With r2SCAN+U, we obtain for lutetium nickel tantalum oxide (Lu3Ni2TaO9) in P21/c, monoclinic a V/N of 11.2 Å³/atom. Calculations on beta-LVOP with r2SCAN+U yield a V/N of 10.5 Å³/atom. With r2SCAN+rVV10, we obtain for Cs2SnBr2Cl2 in I4/mmm a V/N of 38.7 Å³/atom. With DFT (PBE), we obtain for samarium rhodium silicide (SmRh2Si2) in I4/mmm, tetragonal a V/N of 16.9 Å³/atom. Calculations on intermetallic PaNi2Al3 in P6/mmm, hexagonal with r2SCAN meta-GGA yield a V/N of 15.5 Å³/atom. Calculations on EuMgAu in Pnma with DFT (PBE) yield a V/N of 25.2 Å³/atom. Calculations on Na3Li2Mn6P6 in Cmm2 with r2SCAN meta-GGA yield a V/N of 18.5 Å³/atom. Calculations on intermetallic RuPd2 in P4/nmm, tetragonal with DFT (PBE) yield a V/N of 14.8 Å³/atom. Calculations on magnesium cobalt manganese oxide (Mg2CoMnO4) in R3m, rhombohedral with r2SCAN+U yield a V/N of 9.8 Å³/atom. Calculations on intermetallic AcPtAl in P4/nmm, tetragonal with r2SCAN meta-GGA yield a V/N of 24.1 Å³/atom. With r2SCAN+U, we obtain for lithium titanium vanadium oxide (LiTiVO4) in Cmc21, orthorhombic a V/N of 10.1 Å³/atom. With r2SCAN+rVV10, we obtain for potassium palladium iodide (K2PdI5) in P4/mcc, tetragonal a V/N of 40.7 Å³/atom. Calculations on sodium nickel trifluoride in Cmcm, orthorhombic with r2SCAN+rVV10 yield a V/N of 10.8 Å³/atom. Experiment gives NaNiF3 (Cmcm) a volume of 11.26 Å³/atom (293 K, diffraction). With r2SCAN meta-GGA, we obtain for intermetallic Tb3NiAl5 in P-62m, hexagonal a V/N of 20.1 Å³/atom. Calculations on intermetallic K2LiYBi2 in Pmc21, orthorhombic with r2SCAN+rVV10 yield a V/N of 33.9 Å³/atom. With r2SCAN+D4, we obtain for Li2TeI4 in Cmcm a V/N of 37.8 Å³/atom. With r2SCAN meta-GGA, we obtain for lithium europium ytterbium hydride (Li2EuYbH6) in P4/mmm, tetragonal a V/N of 9.7 Å³/atom. With r2SCAN meta-GGA, we obtain for Hf2Fe17 in R-3m a V/N of 13.0 Å³/atom. Calculations on LuNiP in Pnma with DFT (PBE) yield a V/N of 15.3 Å³/atom. With DFT (PBE), we obtain for ScRuP in P-62m a V/N of 15.0 Å³/atom. Calculations on CLa2Mn2Si2 in C2/m, monoclinic with r2SCAN meta-GGA yield a V/N of 18.8 Å³/atom. Calculations on barium manganese palladium oxide (Ba8Mn13Pd3O40) in P2/m, monoclinic with HSE06 hybrid DFT yield a V/N of 12.9 Å³/atom. With r2SCAN+U, we obtain for magnesium iron tin oxide (MgFeSn2O6) in P1, triclinic a V/N of 11.5 Å³/atom. Calculations on thallium cadmium trifluoride in Amm2, orthorhombic with r2SCAN meta-GGA yield a V/N of 17.2 Å³/atom. Calculations on rubidium copper oxide (RbCuO2) in Cmcm, orthorhombic with r2SCAN meta-GGA yield a V/N of 19.4 Å³/atom. In the lab, it shows a volume of 19.50 Å³/atom (diffraction). Calculations on MnP-type iridium monosilicide in Pnma, orthorhombic with r2SCAN meta-GGA yield a V/N of 14.1 Å³/atom. As measured, it has a volume of 13.99 Å³/atom (diffraction). With r2SCAN+U, we obtain for La2AlCrO6 in R-3 a V/N of 11.3 Å³/atom. Calculations on BaAu2Ge2 in I4/mmm with r2SCAN meta-GGA yield a V/N of 23.3 Å³/atom. With r2SCAN+rVV10, we obtain for RaSrSF2 in P4/nmm a V/N of 21.8 Å³/atom. Calculations on intermetallic Li2Sr in P63/mmc, hexagonal with r2SCAN meta-GGA yield a V/N of 32.9 Å³/atom. With r2SCANh, we obtain for lithium actinium tin sulfide (LiAc3SnS7) in P63, hexagonal a V/N of 25.3 Å³/atom. With DFT (PBE), we obtain for barium lutetium fluoride (Ba2Lu3F13) in Cm, monoclinic a V/N of 16.8 Å³/atom.